Computed values

When tetragonal Mg2Y (I4/mmm) is calculated with PBEsol, the formation energy is -0.1 eV/atom. As measured, Mg2Y (P63/mmc) has a formation enthalpy of -36.01 kJ/mol (calorimetry).
When tetragonal Zn2SiO4 (zinc silicate) (I-42m) is calculated with MACE-MPA-0 (machine-learned potential), the formation energy is -2.2 eV/atom. Experimentally, Zn2SiO4 (R-3) has a formation enthalpy of -1636.7 kJ/mol, or -2.4233 eV/atom (298 K).
When trigonal TiSnPtSe6 (P3m1) is calculated with SCAN+rVV10, the formation energy is -0.7 eV/atom.
We ran r²SCAN on trigonal BaLaCu2Ge2 (P-3m1) and found that its formation energy is -0.6 eV/atom.
When rhombohedral Sc2TeS (R3m) is calculated with r2SCAN+D3(BJ)-ATM, the formation energy is -1.8 eV/atom.
We ran PET-MAD-S 1.6 (machine-learned potential) on trigonal CsRbSeF6 (P3m1) and found that its formation energy is -2.4 eV/atom.
We ran HSE06 on tetragonal Pb3GeO8 (P-4m2) (remark: doubtful: it includes the strain energy of another functional's geometry) and found that its formation energy is -0.9 eV/atom.
When monoclinic SnGe3Se4 (Pm) is calculated with LDA (remark: doubtful: it includes the strain energy of another functional's geometry), the formation energy is -0.3 eV/atom.
We ran LDA on tetragonal WRuNi2 (I4/mmm) and found that its formation energy is 0.0 eV/atom.
We ran LDA on orthorhombic CdMg2STe2 (C222) (remark: doubtful: it includes the strain energy of another functional's geometry) and found that its formation energy is -0.8 eV/atom.
We ran RPA@r2SCAN on MgCu2B2 (I4/mmm) and found that its formation energy is 0.1 eV/atom.
We ran r²SCAN on rhombohedral WTi2VC4 (R3m) and found that its formation energy is -0.7 eV/atom.